With GFN1-xTB (tight binding), we obtain for HfTi<sub>3</sub>N<sub>4</sub> (P4/mmm) (+1.5% biaxial strain in the (100) plane) a volume of 10 Å3/atom.
Calculations on GdLaPt<sub>4</sub> (F-43m) with PET-OMat-S (machine-learned potential) yield a volume of 20 Å3/atom.
Calculations on Ge<sub>3</sub>Si (P3m1) (+1.5% biaxial strain in the (0001) plane) with PBEsol yield a volume of 23 Å3/atom.
Calculations on cuprite copper(I) oxide (+3% uniaxial strain along [111]) with LDA yield a volume of 12 Å3/atom. When unstrained Cu2O (Pn-3m) is measured, the volume is 12.96 Å³/atom (diffraction).
Calculations on rubidium graphite (P6/mmm) (+1% biaxial strain in the (0001) plane) with PBE yield a volume of 14 Å3/atom.
With r2SCAN, we obtain for 4H-silicon carbide (P6<sub>3</sub>mc) (started as P63mc (form 2)) a volume of 10 Å3/atom. Experiment gives SiC (51-layer polytype, R3m) a volume of 10.34 Å³/atom (diffraction).
With rev-vdW-DF2, we obtain for ScGe<sub>2</sub>SbTe<sub>5</sub> (P3m1) a volume of 29 Å3/atom.
With r2SCAN, we obtain for Ti4GeSi7 (C2) (+3% uniaxial strain along [001]) a volume of 15 Å3/atom.
With MACE-MPA-0 (machine-learned potential), we obtain for TaSbO<sub>5</sub> (I4mm) a volume of 19 Å3/atom.
Calculations on FeGa<sub>4</sub> (Im-3m) with PBE (remark: doubtful) yield a volume of 18 Å3/atom.
Calculations on CuCdSi (Fmmm) with PBEsol yield a volume of 16 Å3/atom.
With LDA, we obtain for GdRu2 (Fd-3m) (+2.4% biaxial strain in the (001) plane) a volume of 17 Å3/atom.
Calculations on PZT 50/50 (P4/mmm) with PBEsol yield a volume of 13 Å3/atom.
Calculations on SiSn (F-43m) with MACE-MPA-0 (machine-learned potential) yield a volume of 27 Å3/atom.
With LDA, we obtain for HfZrAs3Se (P4mm) (+1% biaxial strain in the (110) plane) a volume of 19 Å3/atom.
Calculations on FeCoB2 (Pmn21) with CHGNet 0.3.0 (machine-learned potential) yield a volume of 8 Å3/atom.
With r2SCAN, we obtain for K<sub>2</sub>Y<sub>2</sub>S<sub>3</sub>O (Pm) a volume of 24 Å3/atom.
Calculations on SnSi<sub>7</sub>C<sub>8</sub> (P3m1) (-1.2% biaxial strain in the (0001) plane) with PET-MAD-S 1.6 (machine-learned potential) yield a volume of 11 Å3/atom.
With PET-MAD-S 1.6 (machine-learned potential), we obtain for ZrTi2PdSi4 (Pm) (+1.5% uniaxial strain along [010]) a volume of 16 Å3/atom.
With optB86b-vdW, we obtain for TaNiAl<sub>2</sub> (I-4m2) (-1.5% uniaxial strain along [001]) a volume of 15 Å3/atom.
With LAK, we obtain for ScInN<sub>2</sub> (R-3m) (-2% biaxial strain in the (0001) plane) a volume of 12 Å3/atom.
Calculations on Ba2ZrNbO6 (P4/mmm) with SevenNet-l3i5 (machine-learned potential) yield a volume of 15 Å3/atom.
With PBEsol, we obtain for NiAs-type CuSn a volume of 18 Å3/atom. As measured, it has a volume of 19.33 Å³/atom (diffraction).
With SevenNet-0 (machine-learned potential), we obtain for AuGaAl (F-43m) (+4.5% biaxial strain in the (001) plane) a volume of 20 Å3/atom.